First-principles data

Calculations on Hf3TiVN5 in Imm2 (+1% uniaxial strain along [010]) with DFT (PBEsol) (remark: doubtful) yield a density of states within about 0.2 eV of the Fermi level of 0.544 states/eV per atom.

Calculations on HfSi4Ti in No. 38 (uniaxially strained by -0.75% along [100]) with DFT (PBE) yield a lattice constant a of 3.589 Å, a lattice constant b of 3.621 Å, a lattice constant c of 14.16 Å, a density of 6.112 g/cm³, a mean distance to the nearest neighbour of 2.531 Å and a shortest distance from Si to its first shell of neighbours of 2.401 Å.

Calculations on AlCuPt6 in No. 123 with EAM (force field) yield a bulk modulus of 253 GPa.

Calculations on Tl2Ni2O3F2 in C2/m with PBE+U yield an energy of formation of -1.32 eV/atom.

Calculations on GaIn3Se4 in No. 8 (uniaxially strained by +3.6% along [010]) with PET-OMat-S+D3(BJ) (machine-learned potential) yield a volume of 28.5 Å³/atom.

As measured, SnF2 (P212121) has a = 4.989, b = 5.139, c = 8.478 Å (powder, diffraction, on the paper's own axes). As measured, SnF2 (monoclinic, C2/c) has a density of 4.875 g/cm³ (single crystal, 293 K, X-ray). Calculations on β-stannous fluoride in No. 19 with rev-vdW-DF2 yield a density of 5.023 g/cm³, a mean distance to the nearest neighbour of 2.147 Å, a lattice constant a of 4.672 Å, a lattice constant b of 5.382 Å, a lattice constant c of 8.240 Å and a mean distance from the Sn site to its 2 nearest neighbours of 2.150 Å.

With DFT (PBEsol), we obtain for Al3EuGa in No. 119 (biaxially strained by +2% in the (001) plane) a lattice constant a of 4.399 Å, a lattice constant c of 10.75 Å, a density of 4.833 g/cm³, a mean distance to the nearest neighbour of 2.726 Å, a shortest distance from Al to its first shell of neighbours of 2.514 Å and a longest distance from Al to its first shell of neighbours of 2.623 Å.

Calculations on HfZrSi2O8 in I-4 with DFT (PBE) yield an energy of formation of -3.09 eV/atom.

With PET-OMAD-S (machine-learned potential), we obtain for InAlN2 in Cm an energy of formation of -0.69 eV/atom.

With DFT (PBE), we obtain for LuNi4Si4Y in No. 12 a volume of 14.8 Å³/atom.

With PW91, we obtain for wurtzite CuCl in P63mc (-1% uniaxial strain along [1-100]) an energy relative to the unstrained cell of 0.200 meV/atom and a uniaxial stress, positive in tension of -0.286 GPa.

Calculations on Al2CGeMg in No. 156 (uniaxially strained by +1.2% along [0001]) with r2SCAN meta-GGA yield a density of states within about 0.2 eV of the Fermi level of 0.136 states/eV per atom, an energy relative to the unstrained cell of 0.845 meV/atom and a uniaxial stress, positive in tension of 1.410 GPa.

When Co (Fm-3m) is measured, the Young's modulus is 199.7 GPa (β (fcc), 298 K). When Co (P63/mmc) is measured, the shear modulus is 80 GPa (298 K). When Co (cubic close-packed (fcc), nanocrystalline, Fm-3m) is measured, the ordered moment is 1.8 μB (film, 21.6 nm, for Co, 300 K, SQUID magnetometry). Calculations on beta-cobalt with DFT (PBE) yield a density of states within about 0.2 eV of the Fermi level of 1.135 states/eV per atom, a mean Fermi velocity of 3.786 10⁵ m/s, a spin polarisation near the Fermi level of -74.36 %, a largest spin moment on one atom of 1.677 μB, a shear modulus (Hill average) of 99.94 GPa and a Young's modulus (Hill average) of 260.9 GPa.

In experiments on Li (Im-3m), the volume is 21.05 Å³/atom (20 K, diffraction). Calculations on lithium (Li) in No. 229 with PW91 yield a volume of 19.9 Å³/atom.

With DFT-LDA, we obtain for zinc (Zn) in No. 225 (remark: doubtful) a mean Fermi velocity of 14.19 10⁵ m/s.

With SevenNet-0 (machine-learned potential), we obtain for C6Si5Zr in No. 156 (remark: doubtful: the cell is unstable against strain in DFT) a bulk modulus of 203 GPa.

With DFT (PBEsol), we obtain for Fe4O11Sr4 in No. 65 (uniaxially strained by -2% along [001]) a net moment of 0.74 μB/atom.

With PET-OMat-S (machine-learned potential), we obtain for TiNbMo2 in C2/m (+3% shear strain between [001] and [010]) an energy relative to the unstrained cell of 2.499 meV/atom and a shear stress of 1.637 GPa.

With PET-OMat-S (machine-learned potential), we obtain for FeB-type TiSi in Pnma a volume of 14.9 Å³/atom.

Calculations on Al3As2Ga2Sb3 in No. 160 with PET-OMat-S (machine-learned potential) yield an energy of formation of -0.22 eV/atom.

With DFT (PBE), we obtain for O6Sr2TiZr in No. 123 an elastic constant C33 of 307.6 GPa and an elastic constant C44 of 87.81 GPa.

In the lab, unstrained NbSe2 (1T, P-3m1) shows a = 3.53, c = 6.29 Å. In the lab, unstrained NbSe2 (hexagonal, P63/mmc) shows a density of 6.3 g/cm³ (298 K). Calculations on 1T-niobium diselenide (biaxially strained by -0.5% in the (0001) plane) with PBE+D3(BJ) yield a lattice constant a of 3.407 Å, a lattice constant c of 6.121 Å, a density of 6.770 g/cm³, a mean distance to the nearest neighbour of 2.594 Å, a shortest distance from Se to its first shell of neighbours of 2.594 Å and a longest distance from Se to its first shell of neighbours of 2.594 Å.

With DFT (PBEsol), we obtain for NiAg2Cu4 in I4mm (-1.5% biaxial strain in the (001) plane) a density of states within about 0.2 eV of the Fermi level of 0.371 states/eV per atom and an energy relative to the unstrained cell of 0.757 meV/atom.

Calculations on I2MgO6 in No. 143 (biaxially strained by -0.8% in the (0001) plane) with HSE06@PBE yield a calculated smallest direct gap of 4.785 eV.